First-principles data

* Hf$_{2}$OF$_{5}$ (Immm): DFT-PBEsol density of states within about 0.2 eV of the Fermi level 0.388 states/eV per atom
* Y$_{2}$O$_{2}$Te (I4/mmm), biaxially strained by +1% in the (110) plane: vdW-DF-cx volume 19 Å³/atom
* CaAg2S2 (P-3m1), at 20 GPa: WC+SOC hole mass (harmonic mean over directions) 0.396 m_e
* In$_{3}$Ni$_{2}$Co (P-3m1): DFT-PBEsol volume 15 Å³/atom
* Pt$_{7}$Co (I4/mmm): r²SCAN+SOC theoretical band gap 0.0 eV
* RhCaAs (P4$_{2}$/mmc): DFT-r2SCAN extinction coefficient at 193 nm 1.430
* Sn$_{4}$H$_{8}$N$_{2}$S$_{2}$ (C2/c), biaxially strained by -1% in the (001) plane: DSH theoretical band gap 3.3 eV
* SiGa (I-4m2): DFT-r2SCAN formation energy 0.4 eV/atom
* BaNdMn2O6 (P4/mmm): DFT-HSE06 largest spin moment on one atom 3.485 μB
* Mg2ZnAl (P1): DFT (LDA) theoretical band gap 0.0 eV
* LiCu2TaSeS3 (Ima2): MACE-MPA-0 (machine-learned potential) volume 24 Å³/atom
* Y$_{5}$O (R-3m): SevenNet-l3i5 (machine-learned potential) (remark: without LO-TO splitting) highest zone-center phonon frequency 192 cm-1
* ScTiBr$_{6}$ (R-3), at the lattice parameters of TiGaBr$_{6}$: rVV10 net magnetic moment 0.1 μB/atom
* Cr$_{2}$CoSe$_{4}$ (C2/m): OFR2 net magnetic moment 1.0 μB/atom
* In$_{2}$SrBa (R3m): DFT-r2SCAN density of states within about 0.2 eV of the Fermi level 0.323 states/eV per atom, mean Fermi velocity 2.151 10⁵ m/s, shear modulus (Hill average) 12.25 GPa, Young's modulus (Hill average) 30.17 GPa, elastic constant C11 42.34 GPa, elastic constant C12 18.11 GPa
* C$_{8}$H$_{16}$N$_{2}$O$_{8}$S$_{2}$ (P-1), P = 6 GPa: DFT-r2SCAN theoretical band gap 3.2 eV
* C$_{28}$H$_{15}$N$_{5}$ (P-1), P = 1 GPa: r²SCAN+D3(BJ) volume 9 Å³/atom; vs measured: C28H15N5 (P-1) at ambient pressure: volume = 10.91 Å³/atom (293 K, diffraction)
* GaPd$_{2}$Ba (R-3m): DFT-r2SCAN (remark: doubtful) lattice constant c 16.77 Å, shortest distance from Ba to its first shell of neighbours 3.293 Å
* ZrTiCo2 (Fm-3m), -1.6% biaxial strain in the (111) plane: WC net magnetic moment 0.4 μB/atom
* AlCuRu$_{2}$ (P4/mmm): DFT-PBEsol volume 13 Å³/atom
* TiZrSe$_{2}$S$_{2}$ (P2/m), biaxially strained by +0.75% in the (100) plane: r²SCAN+D3(BJ) energy relative to the unstrained cell 1.083 meV/atom, mean in-plane stress, positive in tension 1.155 GPa
* MoCu$_{2}$Cl$_{6}$ (R-3): TM density of states within about 0.2 eV of the Fermi level 0.481 states/eV per atom, spin polarisation near the Fermi level 99.89 %, largest spin moment on one atom 1.893 μB
* Tl$_{4}$CdP$_{4}$Se (R3m), +2.4% [1-100] uniaxial strain: DFT-PBEsol volume 28 Å³/atom
* SiF$_{4}$ (C2/c): rVV10 mean electron effective mass 0.63 m_e